Computed values

Calculations on Al5LiO8 [F-43m, no. 216] with r2SCAN+rVV10 yield a formation energy per atom of -3.2 eV/atom. With r2SCAN meta-GGA, we obtain for CsCl-type AgSc a formation energy per atom of -0.3 eV/atom. Measurements on AgSc (Pm-3m) find a formation enthalpy of -52.5 kJ/mol. With r2SCAN+rVV10, we obtain for MoNb2O6 [P4_2/mnm, no. 136] a formation energy per atom of -2.6 eV/atom. With r2SCAN meta-GGA, we obtain for Ag2Ba2Sn [C2/c, no. 15] a formation energy per atom of -0.5 eV/atom. With r2SCANh, we obtain for Al7BiIn24P32 [P-43m, no. 215] a formation energy per atom of -0.4 eV/atom. With r2SCAN+rVV10, we obtain for AlZn3Zr2 [R-3m, no. 166] a formation energy per atom of -0.4 eV/atom. Calculations on As3In4N [P-43m, no. 215] with r2SCAN meta-GGA yield a formation energy per atom of -0.2 eV/atom. With r2SCAN meta-GGA, we obtain for C18Hf36Si17Zr [P-6m2, no. 187] a formation energy per atom of -0.8 eV/atom. Calculations on O9ScV3 [P2_1, no. 4] with r2SCAN+rVV10 yield a formation energy per atom of -2.8 eV/atom. With HSE06 hybrid DFT, we obtain for Cu2S2SiTe2Zn [C2, no. 5] a formation energy per atom of -0.4 eV/atom. With r2SCAN+rVV10, we obtain for Ba2MoO5 [Pnma, no. 62] a formation energy per atom of -2.9 eV/atom. With r2SCAN meta-GGA, we obtain for Nb2O6Sr [Pbam, no. 55] a formation energy per atom of -3.1 eV/atom. Calculations on Al2O6Ru [P4_2/mnm, no. 136] with r2SCAN meta-GGA yield a formation energy per atom of -2.2 eV/atom. With HSE06 hybrid DFT, we obtain for Hf3ZrO8 [P-1] a formation energy per atom of -3.6 eV/atom. Calculations on Al6O11Sr2 [Pnnm, no. 58] with r2SCAN meta-GGA yield a formation energy per atom of -3.3 eV/atom. With r2SCAN meta-GGA, we obtain for FeIr3Sm2 [R-3m, no. 166] a formation energy per atom of -0.7 eV/atom.